formula; symmetry; system; method; remark; volume [Å³ per atom]; expt.
wurtzite GaP; P63mc; -; GFN1-xTB (tight binding); -; 22.5; GaP (F-43m): volume = 20.24 Å³/atom (diffraction)
tetragonal Ca2ZnN2 (calcium zinc nitride); I4/mmm; +1.6% biaxial strain in the (001) plane; PBE; -; 16.8; unstrained Ca2ZnN2 (I4/mmm): volume = 16.26 Å³/atom (diffraction)
Ag3Cu2Cl5; C2/m; -3% biaxial strain in the (010) plane; PBEsol; -; 20.3; -
tetragonal SnZr2CGe2; I-4m2; -1.5% biaxial strain in the (001) plane; LAK; -; 24.5; -
orthorhombic TiO2 (titanium oxide); Pnma; -; SevenNet-l3i5 (machine-learned potential); -; 17.1; TiO2 (P42/mnm): volume = 10.41 Å³/atom (diffraction)
monoclinic Zn4S3Se; Pm; -; PET-MAD-S 1.6 (machine-learned potential); -; 20.4; -
cubic Au2S (gold sulfide); Pn-3m; -; PET-OMAD-S (machine-learned potential); -; 23.9; volume = 21.09 Å³/atom (diffraction)
monoclinic Ir2PdNiSi4 (iridium palladium nickel silicide); Pm; -; SevenNet-0 (machine-learned potential); doubtful: it relaxed to a cell whose proportions differ from the given one's by over 8%; 13.8; -
tetragonal BaSrHfTiO6; P4/nmm; -; PBE; -; 13.6; -
monoclinic B2NSb; C2/m; -; rev-vdW-DF2; doubtful: the cells may differ in a second way, such as a distortion that only some of them made, so their differences needn't come from the stated change; 12.9; -
tetragonal Pb2TiSnO6 (lead titanium tin oxide); I4mm; -; MACE-MPA-0 (machine-learned potential); -; 13.5; -
monoclinic Hf3WGe3Si5; P2; -; PBE; -; 16.1; -
tetragonal MgGeO3; P4mm; -; PET-OMat-S+D3(BJ) (machine-learned potential); -; 11.5; MgGeO3 (C2/c): volume = 10.88 Å³/atom (293 K, diffraction)
tetragonal Pb3Cd3S2Se4; P4mm; -; r2SCAN; -; 25.6; -
CuGaO2; R3m; -3% biaxial strain in the (0001) plane; PBEsol; -; 11.6; unstrained CuGaO2 (R-3m): volume = 11.32 Å³/atom (diffraction)
orthorhombic Pd-Cu-Au-Sn compound PdCuAuSn; Pmm2; -3.6% biaxial strain in the (100) plane; PBEsol; -; 15.6; -
rhombohedral MgZnO2 (magnesium zinc oxide); R3m; at 4 GPa; PET-MAD-S 1.6 (machine-learned potential); -; 11.5; -
MgSiN2; P-6m2; -; PBE; -; 10.0; -
KMnI3; P63/mmc; -; SevenNet-l3i5 (machine-learned potential); -; 39.6; -
vesignieite (BaH2Cu3V2O10); C2/m; -1% biaxial strain in the (010) plane; PBEsol; -; 11.4; unstrained BaH2Cu3V2O10 (C2/m): volume = 11.64 Å³/atom (diffraction)
orthorhombic VTaO4 (vanadium tantalum oxide); Cmmm; -; PET-OMat-S (machine-learned potential); -; 11.5; -
tetragonal Mn2SbCl; P4mm; -; rev-vdW-DF2; -; 22.4; -
MgSnAs2; Ima2; -; PET-OMat-S (machine-learned potential); doubtful: it relaxed to a cell whose proportions differ from the given one's by over 8%; 23.3; -
monoclinic Pt4GeSi; C2/m; -; r2SCAN; -; 16.1; -
cubic Pt-In-Al compound PtInAl; F-43m; +2.4% biaxial strain in the (001) plane; PET-OMat-S (machine-learned potential); -; 20.5; -
Cs3MgCl5; I4/mcm; -; PBEsol; -; 34.0; -
orthorhombic FeNiB2 (iron nickel boride); Pmn21; -1.5% uniaxial strain along [100]; CHGNet 0.3.0 (machine-learned potential); -; 8.0; -
hexagonal Ni-Mg-Pb compound Ni4MgPb; P-6m2; at 10 GPa; PET-MAD-S 1.6 (machine-learned potential); -; 12.7; -
orthorhombic Al3P2As; Imm2; +2.4% biaxial strain in the (001) plane; PET-MAD-S 1.6 (machine-learned potential); -; 21.8; -
delta-WN; -; +1.5% uniaxial strain along [11-20]; PBE; -; 10.4; unstrained WN (P-6m2): volume = 10.23 Å³/atom (diffraction)
B32 LiAl; -; +3% uniaxial strain along [001]; PBE+D3(BJ); -; 15.4; -
cubic Ta-Ag-Al compound Ta6AgAl; Pm-3; -0.75% biaxial strain in the (001) plane; PET-OMat-S (machine-learned potential); -; 17.6; -